Simulation summary

In experiments on NiC2N2S2 (C2/m), the ordered moment is 1.75 μB (for Ni, at 1.5 K, by neutron diffraction, on a powder). Calculations on NiC₂N₂S₂ [#12] with r²SCAN+rVV10 yield a max. atomic spin moment m_s of 1.490 μ_B.